Simulation summary

Lu-Y-Pd-Al compound LuYPd₄Al₂ (P6̄m2)
functional: GGA-PBEsol
V/N: 18.0 Å³ per atom

Cd₂Zn₂S₃Te (R3m)
functional: optB88-vdW
V/N: 25.4 Å³ per atom

Ru2CuAl3 (Cmmm)
functional: r²SCAN
V/N: 13.1 Å³ per atom

MgGeP2 (I-42d)
functional: GGA-PBEsol
V/N: 21.9 Å³ per atom

Y₂Ta₂GeSi (P4mm)
functional: r²SCAN
V/N: 20.9 Å³ per atom

barium strontium titanium sulfide BaSrTiS₄ (P2₁/m)
functional: r²SCAN+SOC
V/N: 27.4 Å³ per atom

ruthenium aluminide (P4₂/mmc)
functional: GGA-PBEsol
V/N: 13.9 Å³ per atom
lab value: RuAl (Pm-3m): volume 13.39 Å³/atom (diffraction)

Ti6CN5 (P-6m2)
functional: HSE
V/N: 9.8 Å³ per atom

barium hafnium zirconium oxide Ba₂HfZrO₆ (Fm3̄m), (001) in-plane biaxial strain of -2%
functional: GGA-PBEsol
V/N: 14.0 Å³ per atom

strontium thallium tantalum oxide Sr₂TlTaO₆ (Fm3̄m)
functional: PET-MAD-S 1.6 (machine-learned potential)
V/N: 14.4 Å³ per atom

NaBaTeF (P4/nmm)
functional: PET-MAD-S 1.6 (machine-learned potential)
V/N: 27.5 Å³ per atom

WN2 (Fd-3m)
functional: r²SCAN
V/N: 25.6 Å³ per atom
lab value: WN2 (R-3m): volume 13.18 Å³/atom (diffraction)

magnesium copper selenide MgCu₂Se₂ (R3̄m)
functional: r²SCAN
V/N: 18.0 Å³ per atom

hafnium nitride Hf₄N (Pm3̄m)
functional: r²SCAN
V/N: 18.1 Å³ per atom

Mg-Zr-Ag compound Mg₂Zr₂Ag (I4/mmm)
functional: r²SCAN
V/N: 21.1 Å³ per atom

Ir2P2TeS (P21)
functional: r²SCAN+D3(BJ)-ATM
V/N: 16.9 Å³ per atom

La3LuO6 (P3m1)
functional: CHGNet 0.3.0 (machine-learned potential)
V/N: 15.7 Å³ per atom

Ba-Mg-Cd-Bi compound Ba₄MgCdBi₄ (Cm)
functional: SevenNet-l3i5 (machine-learned potential)
V/N: 42.3 Å³ per atom

LiRuAs₂O₆ (R3)
functional: r²SCAN
remark: not the ground state; doubtful
V/N: 13.3 Å³ per atom

rubidium indium bismuth iodide Rb₂InBiI₆ (R3̄), (112̄0) in-plane biaxial strain of -1.2%
functional: GGA-PBEsol
V/N: 45.9 Å³ per atom

Y-Zn-Al-In compound Y₃ZnAlIn (I4/mmm)
functional: r²SCAN
V/N: 24.2 Å³ per atom

sodium copper oxide NaCu₃O₂ (P3̄m1)
functional: MACE-MPA-0 (machine-learned potential)
V/N: 16.8 Å³ per atom

ZrPtS3Te (P3m1)
functional: DFT-LDA
V/N: 21.3 Å³ per atom

Sc-Ni-Bi compound Sc₂NiBi (Amm2)
functional: r²SCAN-L
V/N: 21.2 Å³ per atom

Na₄H₂O₂BrCl (Pm), uniaxially strained by -3% along [010]
functional: PET-OMat-S (machine-learned potential)
V/N: 16.5 Å³ per atom

Y-Zn-Hg-In compound Y₃ZnHgIn (I4/mmm)
functional: HSE
V/N: 25.2 Å³ per atom

Mg-Sc-Ga compound MgScGa₂ (P4/mmm)
functional: MS-B86bl
V/N: 18.5 Å³ per atom

Bi₂STeCl₂ (P3m1), uniaxially strained by +2% along [0001]
functional: r²SCAN+D3(BJ)-ATM
V/N: 31.2 Å³ per atom

3R-ZIS
functional: PET-OMAD-S+D3(BJ) (machine-learned potential)
V/N: 21.7 Å³ per atom
lab value: volume 22.65 Å³/atom (diffraction)

Hg7S4Se3 (R3m)
functional: Stillinger-Weber (force field)
V/N: 26.4 Å³ per atom

hafnium zirconium tantalum silicide HfZrTa₂Si₂ (Cm)
functional: r²SCAN+SOC
V/N: 17.3 Å³ per atom

Nb-Pt-Cu-Ni compound Nb₆Pt₃CuNi₂ (C2/m), at 20 GPa
functional: r²SCAN
V/N: 14.1 Å³ per atom